DFT results

| Compound | Symmetry | Case | Functional | Remark | Theoretical bandgap energy [eV] | lab value |
|---|---|---|---|---|---|---|
| PbCdS$_{2}$ | P3m1 | using the PbCdSe$_{2}$ cell parameters | GLLB-SC | - | 2.68 | - |
| Zr2Si3CGe4 | R3m | - | DFT (PBE) | - | 0.00 | - |
| Al$_{2}$PAs | Cm | - | HSE06@PBE | - | 2.16 | - |
| ScYN$_{2}$ | P4/mmm | - | DFT (PBE) | doubtful: the gap is so narrow that the bands may be crossed or inverted | 0.08 | - |
| ScCd$_{2}$InO$_{5}$ | P6$_{3}$/mmc | - | DFT (PBEsol) | - | 0.87 | - |
| CaCd2P2 | P-3m1 | - | GW (G0W0 from PBE) | - | 1.44 | band gap = 1.58 eV (powder, photoluminescence) |
| Cu$_{2}$InGaO$_{4}$ | P$\bar{3}$m1 | using the Cu$_{2}$InAlO$_{4}$ cell parameters | DFT (PBEsol) | - | 0.61 | - |
| Sn$_{2}$GeSe$_{3}$ | P$\bar{3}$m1 | under biaxial strain of -2.25% in the (0001) plane, other dimensions fixed | DFT (PBEsol) | - | 0.00 | - |
| Ga$_{2}$TeSe | P$\bar{6}$m2 | under uniaxial strain of -1.6% in the [11$\bar{2}$0] direction | PBE+rVV10L | - | 0.26 | GaTe0.5Se0.5 (alloy, monoclinic, C2/m): band gap = 1.8 eV (nanostructure, photoluminescence) |
| K$_{6}$NbPSe$_{8}$ | R3 | - | DFT (PBE) | - | 1.71 | - |
| chalcopyrite magnesium silicon phosphide | - | - | DFT-LDA | - | 1.13 | band gap = 2.03 eV (chalcopyrite) |
| WMo$_{3}$S$_{8}$ | P$\bar{6}$m2 | biaxially strained by +1% in the (0001) plane | WC | - | 0.70 | - |
| HfTaC$_{2}$ | R$\bar{3}$m | - | LAK | - | 0.00 | - |
| CuPt-ordered GaAlAs2 | R3m | - | HSE03 | - | 1.70 | - |
| Co$_{2}$NiRh$_{2}$CuAl$_{6}$ | Pmm2 | - | DFT (PBE) | - | 0.00 | - |
| monazite-type bismuth phosphate | - | - | PBE+D3(BJ) | - | 3.93 | band gap = 3.92 eV (powder, diffuse reflectance) |
| Al$_{5}$NP$_{4}$ | Imm2 | - | DFT (PBE) | - | 0.61 | - |
| MgHf$_{2}$O$_{5}$ | Cmcm | under uniaxial strain of -1.6% in the [010] direction | DFT (PBEsol) | - | 4.88 | - |
| GeZrO$_{4}$ | Cmmm | - | HSE06 hybrid DFT | - | 3.10 | - |
| cubic SrSnO3 | Pm-3m | at 16 GPa | GW (G0W0 from PBE) | - | 4.38 | SrSnO3 (Pnma) at ambient pressure: band gap = 4.0 eV (approximate value) |
| Hf2GeSiO8 | Cmm2 | - | r2SCAN meta-GGA | - | 3.19 | - |
| Sr$_{2}$TiSnO$_{6}$ | P4/mcc | - | PBE0 | - | 5.06 | - |
| TaNbP2 | Imm2 | -2% biaxial strain in the (010) plane | HSEsol | - | 0.00 | - |
| hexagonal gallium nitride | - | uniaxial ε_[1$\bar{1}$00] = +2%, ε$_{⊥}$ = 0 | DFT (PBE) | - | 1.55 | unstrained GaN (P63mc): band gap = 3.44 eV (direct) |